First-principles data

Cs3CuF5 (C2/c, No. 15) | DFT (r2SCAN) (remark: the magnetic order is undecided) | largest site-resolved magnetic moment: 0.74 Bohr magnetons | saturation magnetic polarisation Js: 0.05 T | ferromagnetic stabilization energy relative to the lowest competing magnetic order: 0.0 meV per magnetic atom
NaLi2ScS3 (P3m1, No. 156) | DFT (r2SCAN) | ΔEf: -1.69 eV/atom
Li2CrO3 (P21/m, No. 11) | r²SCAN+U | largest site-resolved magnetic moment: 1.57 Bohr magnetons | saturation magnetic polarisation Js: 0.00 T | ferromagnetic stabilization energy relative to the lowest competing magnetic order: -2 meV per magnetic atom
nickel bromide (R-3m, No. 166) | hybrid DFT (HSE06) | calculated smallest direct band-gap energy Eg,dir: 3.51 eV [expt.: band gap 3.5 eV (single crystal, 100 K, photoconductivity)]
Heusler TiMnCo2, transition: Curie | r²SCAN linear response, Monte Carlo | TC (linear response): 1215 K
MnFe2O2F4 (Pnnm, No. 58) | r²SCAN+U | calculated electronic band gap: 2.35 eV
AgSbP2S6 (P-31c, No. 163) | r²SCAN+rVV10 | volume: 22.6 Å³ per atom
K2BiAs (P212121, No. 19) | r²SCAN+rVV10 | calculated electronic band gap: 0.73 eV
Ga3PSe3 (C2221, No. 20) | DFT (r2SCAN) | r2SCAN electronic dielectric constant: 7.63
Cd3GaSb3 (P-6m2, No. 187) | r²SCAN+rVV10 | ΔEf: 0.14 eV/atom
SrSn2As2 (R-3m, No. 166) | DFT (PBE) | ΔEf: -0.55 eV/atom
CsLuI4 (I-4, No. 82) | r²SCAN+rVV10 | magnetic moment: 0.00 Bohr magnetons per atom
V3Re2F15 (C2) | r²SCAN+U | volume: 15.5 Å³ per atom
YFePt2 (P63/mmc, No. 194) | DFT (r2SCAN) | spin polarisation of the current along its most favourable direction: 0.0 % | largest altermagnetic band splitting: 0.00 eV | avg. altermagnetic splitting ΔE_avg: 0.000 eV | energy of the lowest non-altermagnetic order relative to the lowest altermagnetic order: -37.5 meV per magnetic atom
K2RuSbO6 (R-3, No. 148) | DFT (r2SCAN) | calculated smallest direct band-gap energy Eg,dir: 0.90 eV
Tl2PbTe2 (P-3m1) | r²SCAN+rVV10 | volume: 35.6 Å³ per atom
SrCrP (P4/nmm, No. 129) | DFT (r2SCAN) | ΔEf: -0.79 eV/atom
Sm2CoCrO6 (P21/c) | DFT (r2SCAN) | ΔEf: -2.88 eV/atom
sulfuric acid (C2/c, No. 15) | CCSD(T) on pairs of molecules (with Hartree-Fock, MP2 and D4 for the rest) | E_latt from CCSD(T): 103.9 kJ/mol
silver tungsten sulfide (I-42m, No. 121) | hybrid DFT (HSE06) | calculated smallest direct band-gap energy Eg,dir: 2.50 eV
Tl2Ag2HfSe4 (C2/m, No. 12) | r²SCAN+rVV10 | crystal density: 8.35 g cm⁻³ | formation energy ΔEcp relative to the most competing phases: 22 meV/atom | crystal binding energy relative to isolated atoms: 3.88 eV/atom
Sr3Mn3BiP3 (Fmmm, No. 69), transition: Néel | r²SCAN linear response | paramagnetic Curie temperature θp from linear-response theory: -2933 K
CaEu3PdN2 (R3m, No. 160) | DFT (r2SCAN) | crystal density: 6.78 g cm⁻³ | formation energy ΔEcp relative to the most competing phases: 80 meV/atom | crystal binding energy relative to isolated atoms: 4.04 eV/atom | total density of states (TDOS) at EF: 1.14 per eV per atom
TaBS (P63/mmc, No. 194) | r²SCAN+rVV10 | volume: 13.9 Å³ per atom
YCuTe2 (R3m, No. 160) | DFT (r2SCAN) | ΔEf: -1.05 eV/atom
CsBa2CrTe5 (Amm2, No. 38) | r²SCAN+rVV10 | volume: 35.4 Å³ per atom
RaMnO2 (P21/c, No. 14) | r²SCAN+U | crystal density: 7.33 g cm⁻³
MnFeAs (Pnma, No. 62) | DFT (PBE) | largest site-resolved magnetic moment: 3.08 Bohr magnetons | saturation magnetic polarisation Js: 1.13 T | Fermi-level spin polarization magnitude: 8 % | ferromagnetic stabilization energy relative to the lowest competing magnetic order: 22 meV per magnetic atom [expt.: MnFeAs (tetragonal, P4/nmm): ordered moment 3.6 μB (for Mn, 290 K)]
TaMo4Sb4 (I4/m) | DFT (r2SCAN) | K0: 126 GPa
RbLu(SeO4)2 (P-3m1, No. 164) | DFT (r2SCAN) | magnetic moment: 0.00 Bohr magnetons per atom
Pb2Bi2Te5 (P-3m1, No. 164) | r²SCAN+rVV10 | ΔEf: -0.30 eV/atom [expt.: formation enthalpy -225 kJ/mol]
Ba3Fe4MoO12 (P1) | r²SCAN+U | magnetic moment: 0.00 Bohr magnetons per atom